Computed values

InBa2Se4 (P21/c) by r²SCAN+rVV10 -> mean atomic volume 31.6 Å³/atom
PrAsO4 (I41/a) by r2SCAN (remark: 4f levels left out) -> calculated energy gap 4.93 eV
Nb2HfC2 (Immm), C self-interstitial by r2SCAN -> single-atom carbon binding energy in the host 1.50 eV, relaxation volume Ω_rel of an interstitial carbon atom -1.1 Å3, M_tot(host cell + one C atom) − M_tot(host cell) 0.00 Bohr magnetons
V2Pd5Pt5 (C2/m) by r²SCAN+rVV10 -> formation energy -0.34 eV/atom
Sn2La4O (I4/mmm) by r2SCAN -> net spin moment 0.21 Bohr magnetons per atom
PbCdPd3S2 (R-3m) by r2SCAN -> formation energy -0.48 eV/atom
LiCu4Au3 (P4/mmm) by r2SCAN -> mean atomic volume 14.0 Å³/atom
Sr8Sb5Cl (I-4) by r²SCAN+rVV10 -> formation energy -1.45 eV/atom
CdZr2N (P63/mmc), no spin by r2SCAN -> mean atomic volume 17.6 Å³/atom
Pd7InGe2 (I4/mmm), (100) surface by r2SCAN -> surface energy per unit area 1.35 J m⁻²
MnCu4Se4 (I-42m) by r²SCAN+rVV10 -> maximum local magnetic moment 3.74 Bohr magnetons, μ_0M_s 0.22 T, absolute spin polarisation at the Fermi level 49 %, lowest energy among non-FM spin configurations, referenced to FM 24 meV per magnetic atom
UCr2O6 (P-31m) by r2SCAN -> mean atomic volume 11.1 Å³/atom; vs measured: volume = 11.07 Å³/atom (diffraction)
InBa3N (Pm-3m) by r2SCAN -> mean atomic volume 35.1 Å³/atom
W2CoYO8 (P1) by r²SCAN+U -> theoretical density 7.49 g cm⁻³, decomposition energy ΔE_d (compound minus competing phases) 37 meV per atom
Ba2AsS3I (Pnma), I-on-S antisite by the study of a defect in DD-RSH-CAM (with r²SCAN+rVV10's lattice and size correction) -> donor level below the CBM (DD-RSH-CAM) 2.13 eV, defect acceptor ionization energy E_A − E_V from DD-RSH-CAM 2.65 eV, depth of the deepest CTL from the closest band edge (DD-RSH-CAM functional) 2.00 eV
Rh3Zr2Ca (P4/mmm), (110) surface plane, slab: large by r2SCAN -> H2O adsorption energy (r2SCAN) -0.94 eV, NH3 adsorption energy (r2SCAN) -1.11 eV, ΔE_ad(H2O) − ΔE_ad(NH3) from DFT with r²SCAN 0.169 eV
Cu6Sn5 (C2/c) by LDA -> theoretical density 8.76 g cm⁻³, decomposition energy ΔE_d (compound minus competing phases) 11 meV per atom, electronic density of states at the Fermi level N(E_F) 0.32 per eV per atom; vs measured: Cu6Sn5 (phase not stated): density = 8.28 g/cm³ (298 K)
CuTi2Si2 (P4/mbm), (211) surface plane by r2SCAN -> surface energy per unit area 1.79 J m⁻²
AgSr4Ba11O16 (I4/mmm) by r²SCAN0 -> theoretical density 5.90 g cm⁻³, decomposition energy ΔE_d (compound minus competing phases) 85 meV per atom
Mo16YO44 (R-3) by r2SCAN (remark: the magnetic order is undecided) -> maximum local magnetic moment 0.07 Bohr magnetons, μ_0M_s 0.01 T, absolute spin polarisation at the Fermi level 86 %, lowest energy among non-FM spin configurations, referenced to FM 4 meV per magnetic atom
Ga3ZnNi4 (R3) by r2SCAN -> spin polarization P of the electric current (P < 0 for minority spin) 0.00 %, smallest principal value of the plasma frequency tensor 4.53 eV, max. eigenvalue of the ω_p tensor 4.60 eV, ρλ 10.2 10⁻¹⁶ Ω m², ρλ along the best axis 10.1 10⁻¹⁶ Ω m², worst-axis ρλ product 10.3 10⁻¹⁶ Ω m²
orthorhombic Y2TiO5 (Pnma) by r²SCAN+rVV10 -> mean atomic volume 13.3 Å³/atom
Sn2GaCo3 (P6/mmm), (0001) surface plane by r2SCAN -> surface energy per unit area 1.03 J m⁻²
ZnSr2Si2O7 (P-421m) by r2SCAN -> theoretical density 4.10 g cm⁻³, decomposition energy ΔE_d (compound minus competing phases) -22 meV per atom, E_coh per atom 5.88 eV/atom
ScLaSi (I4/mmm) by r2SCAN -> theoretical density 4.57 g cm⁻³, decomposition energy ΔE_d (compound minus competing phases) -28 meV per atom, E_coh per atom 4.91 eV/atom, electronic density of states at the Fermi level N(E_F) 0.55 per eV per atom
Sn2Ba (P-3m1) by r²SCAN+rVV10 -> formation energy -0.73 eV/atom
Al4Fe3Mn2 (P1) by r2SCAN -> theoretical density 5.40 g cm⁻³, decomposition energy ΔE_d (compound minus competing phases) 43 meV per atom, E_coh per atom 4.10 eV/atom, electronic density of states at the Fermi level N(E_F) 0.57 per eV per atom
GaTi3C2 (P63/mmc), Os at infinite dilution by r2SCAN -> enthalpy of dissolution per Os atom 0.24 eV, Os solution enthalpy at saturation 0.84 eV, misfit volume of Os -4.3 Å3
Mo2La2O9 (P1), (011) surface plane by r²SCAN+rVV10 -> surface energy per unit area 0.79 J m⁻²
Cd3O2S (Cc) by r2SCAN -> calculated energy gap 0.42 eV
MnZnF6 (R-3) by r²SCAN+U -> theoretical density 4.16 g cm⁻³, decomposition energy ΔE_d (compound minus competing phases) -81 meV per atom
W2LiO6 (Immm) by r2SCAN -> bulk modulus 127 GPa